Simulation summary

At the r²SCAN+D4 level, a neutral P-on-Al antisite in In3AlP3As in Pmm2 (32-atom cell) shows a computed widest band gap in the vicinity of the Fermi level of 0.390 eV and a computed energy separation between the highest filled and lowest empty states of 0.390 eV.
At the HSE06 level, SrLaCuTe3 in P21/m shows a length of lattice vector a of 9.412 Å, a length of lattice vector b of 4.445 Å, a c lattice constant of 9.793 Å, a crystallographic density D_x of 5.569 g/cc, a mean nearest-neighbour (NN) spacing of 2.968 Å and a lattice angle β of the conventional cell of 101.7 °.
According to HSE12s, ScZrCoZn in F-43m has a VRH Poisson's ratio of 0.340.
At the PBEsol level, Ag substituting for V in B-V2O5 in C2/c (1 in 8) shows a computed widest band gap in the vicinity of the Fermi level of 0.707 eV and a computed energy separation between the highest filled and lowest empty states of 0.269 eV. Measurements on undoped V2O5 (layered bulk V2O5, Pmmn) find an optical gap of 2.35 eV (optical measurement from earlier literature).
At the PBEsol level, the (110) facet of MnRhNiAl in F-43m (8.3 Å thin film) shows an E_surf of 2.0 J m-2.
At the HSE06 level, the neutral v_La defect in La2YSb2 in P4/mbm (30-atom supercell) shows a DOS within ~0.4 eV of E_F of 0.587 states/eV per atom.
At the HSE06 level, Cu2SiSe3 in Imm2 (remark: doubtful) shows a computed direct band gap of 0.564 eV.
At the r2SCAN level, Ba2CN2Br2 in C2/m shows a compression modulus of 36 GPa.
According to PBEsol+D3, K2Cd2F2Br3Cl in Pm (remark: doubtful: it includes the strain energy of another functional's geometry) has an E_mix (ref. KCdFCl2 and KCdFBr2, both P21/m) of 5.607 meV/atom.
According to PBE0, the As_Sb defect (site 4 of 6) in In2GaAl3Sb6 in Pm (1 out of 24) has a computed widest band gap in the vicinity of the Fermi level of 1.823 eV and a computed energy separation between the highest filled and lowest empty states of 1.823 eV.
According to r²SCAN+D4+SOC, the (11-20) facet of K2Na2HgAs2 in R-3m (10.6 Å thin film) has an E_surf of 0.3 J m-2.
At the HSE06 level, the (110) surface of IrRh2Pt in P4/mmm (9.6 Å film) (remark: doubtful: it includes the strain energy of another functional's geometry) shows an E_surf of 2.7 J m-2.
According to r2SCAN, Al2Si2P3Br3 in P31m has a harmonic average of the effective mass of holes over crystal directions of 1.358 mₑ.
According to BEEF-vdW, Ag7Cu3 in Amm2 (remark: doubtful: it includes the strain energy of another functional's geometry) has a ΔE_f of 0.1 eV/atom.
According to optB88-vdW, a two-dimensional structure of Pb3CdSSe3 in Imm2 (2L) (remark: doubtful) has a conduction band minimum below the vacuum level of 3.8 eV.
According to r2SCAN, Ta4Ru in I4/m has a DOS within ~0.2 eV of E_F of 0.590 states/eV per atom.
According to r²SCAN+rVV10+SOC, Ag5In in R3m (remark: doubtful) has a DOS within ~0.4 eV of E_F of 0.238 states/eV per atom.
According to r²SCAN+rVV10, a neutral Ba vacancy (site 2 of 2) in Ba3YHf2O9 in P-3m1 (30-atom cell, from the pure elements) has an energy of formation of 10.3 eV.
According to r2SCAN, La4NiPt5Mn2Si8 in Fmm2 has a net magnetization of 0.3 μ_B/atom.
At the r2SCAN level, the Fe_Mn defect in Mn2Rh3Sb in P-3m1 (1 out of 12) (remark: doubtful: it includes the strain energy of another functional's geometry) shows a substitutional energy of 1.0 eV.
At the mTASK level, the (110) facet of MgHg2SSe2 in Cmc21 (12.6 Å thin film) shows a valence band maximum below the vacuum level of 5.8 eV.
At the HSE06 level, Sn6Ge14As in Cm (middle impurity pair) (remark: doubtful: it includes the strain energy of another functional's geometry) shows a pair interaction energy E_int (negative values indicate attraction) of 0.430 eV.
At the r2SCAN level, PtCo3Al4 in P4/mmm shows a DOS within ~0.4 eV of E_F of 0.363 states/eV per atom.
According to BEEF-vdW, the (001) surface of BaCaPt in P4/nmm (16.1 Å film) has a DOS within ~0.2 eV of E_F of 0.392 states/eV per atom.